DFT results

Q: What does PBEsol give for CaPt3P in P4mm, tetragonal?
A: The coherence length without defects is 212 nm, the product of λ and the phonons' mean square energy is 214 meV², the spread of the superconducting gap over the Fermi surface is 46 %, the London penetration depth without defects is 51 nm and the logarithmic mean energy of the phonons that couple is 13.0 meV.

Q: What does r2SCAN+rVV10 give for Sr5Au4Te3 in P-3m1, trigonal?
A: The least plasma energy over polarisations is 0.06 eV and the share of sunlight that a flat surface absorbs is 66 %.

Task: estimate the r2SCAN result for Mg2InB3 in P-6m2, hexagonal.
Answer: formation energy -0.14 eV per atom

Task: estimate the r2SCAN+rVV10 result for TlAlSe2 in I4/mcm, tetragonal.
Answer: formation energy -0.88 eV per atom

Q: What does r2SCAN+rVV10 give for HfSb2O6 in P3?
A: The magnetic moment is 0.00 μB per atom.

Task: estimate the r2SCAN result for Ba3Al2N4 in Pnna.
Answer: electronic permittivity 5.96, lowest optical vibration at Γ 27 cm⁻¹, highest vibration at Γ, with the longitudinal shift 716 cm⁻¹ and mean frequency of the polar vibrations 48 cm⁻¹

Q: What does r2SCAN, for the best-conducting or the mean polarisation give for ScRu3C in Pm-3m?
A: The energy of the lowest plasmon for the best-conducting or the mean polarisation is 10.12 eV.

Task: estimate the anisotropic Eliashberg theory in r2SCAN result for Sr6Hg4Si in P4/mmm, tetragonal.
Answer: superconducting temperature by anisotropic Eliashberg theory in r2SCAN 0.0 K

Task: estimate the r2SCAN result for PtSnSe in R3, rhombohedral.
Answer: calculated band gap 0.67 eV

Q: What does r2SCAN give for YZn3P3 in P6_3/mmc, hexagonal?
A: The formation energy is -0.75 eV per atom.

Task: estimate the r2SCAN result for Rb4WRe2O12 in I-42d.
Answer: density 4.34 g/cm³, energy above competing phases 41 meV/atom and cohesive energy 5.29 eV/atom

Task: estimate the r2SCAN result for Ca2Al7Si in P4mm, tetragonal.
Answer: width of the hyperbolic range of photon energy 0.00 eV, chroma C* 2, lightness L* 82, redness a* -1, yellowness b* -1 and least plasma energy over polarisations 2.50 eV

Task: estimate the anisotropic Eliashberg theory in PBEsol result for nickel nitride in P6_322, hexagonal.
Answer: superconducting temperature by anisotropic Eliashberg theory 0.0 K

Task: estimate the r2SCAN result for KAg2SbS4 in I-42m.
Answer: volume 25.4 Å³ per atom
Experiment gives KAg2SbS4 (I-42m) a volume of 25.01 Å³/atom (diffraction).

Q: What does r2SCAN give for LaCoGeH in P4/nmm?
A: The density is 6.84 g/cm³, the energy above competing phases is 22 meV/atom, the cohesive energy is 4.37 eV/atom and the states at Fermi level is 0.45 per eV per atom.

Task: estimate the rev-vdW-DF2 result for bismuth sulfobromide in Pnma, orthorhombic.
Answer: calculated band gap 1.86 eV
In the lab, it shows a band gap of 1.88 eV (SbSI type).